* (100)-oriented orthorhombic ordered NbAs0.5P0.5 surface [No. 44], 10.2 Å thick film: revPBE WF 4.4 eV
* graphite (C) [No. 194], nanosheet, 1-layer: r2SCAN+rVV10 (remark: doubtful) WF 4.3 eV [lab value: C (graphene, P63/mmc): work function = 4.6 eV (monolayer)]